First-principles data

Compound; Space group; System; lab value; Method; Remark; Result
Zn2SnSiO6; R3; biaxially strained by +1.2% in the (0001) plane; -; MACE-MPA-0 (machine-learned potential); -; average volume per atom 10.8 A^3/atom
alpha-LiFeO2-type LiInO2; -; -; -; RPBE; -; harmonic average of the effective mass of holes over crystal directions 1.797 m₀
brookite TiO2; -; ε_[001] = -2%, uniaxial; unstrained TiO2 (brookite, Pbca): band gap 3.0 eV; DFT-LDA; -; calculated band gap 2.18 eV
Al2Mo; P4/mmm; -; Al2Mo (phase not stated): band gap 0 eV (metallic, no gap); GGA-PBEsol; -; calculated band gap 0.00 eV
TaTe2; P63/mmc; -; -; rev-vdW-DF2; without LO-TO splitting; highest phonon wavenumber at q = 0 (without LO–TO splitting) 206 cm⁻¹
SiO2; P1; -; volume 14.74 Å³/atom (diffraction); GGA-PBEsol; -; average volume per atom 17.4 A^3/atom
Cs; Im-3m; -; volume 111.66 Å³/atom (78 K, diffraction); r²SCAN; -; average volume per atom 122.0 A^3/atom
As4P3Br3; -; sheet, -2.4% uniaxial strain along a shortest lattice vector; -; GGA-PBEsol; doubtful; ionization energy 5.40 eV
PbTiCSn; Pmm2; at 1 GPa; -; GGA-PBEsol; -; DOS within ~0.2 eV of EF 0.584 states/eV per atom
KNaNb2O6; R3m; shear strain of +1.2% between the [0001] and [1-100] directions; -; GGA-PBEsol; doubtful; harmonic average of the effective mass of holes over crystal directions 1.571 m₀
TaV2RuCN3; P3m1; -; -; PET-OMAD-S (machine-learned potential); -; average volume per atom 9.4 A^3/atom
CdSn3O4; -; 2D sheet, in-plane uniaxial ε = -1%, ⊥ shortest lattice translation; -; MACE-MPA-0 (machine-learned potential); -; "E_strained − E_unstrained 0.664 meV per atom; uniaxial stress as force per unit width (positive for tension) -0.547 N/m"
SnGeSi2O8; P3; -; -; r²SCAN; -; "lattice parameter a 5.191 Å; c lattice constant 9.152 Å; D_calc 2.919 g cm⁻³; mean nearest-neighbour (NN) spacing 1.648 Å; shortest center-to-vertex distance in the Ge coordination polyhedron 1.719 Å; d_max from Ge to its first coordination shell 1.734 Å"
PtAu; R-3m; -; -; EAM (force field); -; Debye temperature ΘD from the average sound velocity 201.7 K
InAlO3; Pm-3m; -; -; r²SCAN; -; "isotropic Poisson ratio (VRH) 0.286; polycrystalline longitudinal sound velocity 7.315 km s⁻¹; speed of sound (shear waves, polycrystal) 4.002 km s⁻¹; Debye temperature ΘD from the average sound velocity 619.8 K"
MnFe2; C2/m; biaxially strained by -0.8% in the (010) plane; -; GGA-PBEsol; -; "DOS within ~0.4 eV of EF 1.175 states/eV per atom; maximum local spin moment 1.389 μ_B; E_strained − E_unstrained 1.439 meV per atom; average in-plane stress (tensile positive) -2.679 GPa"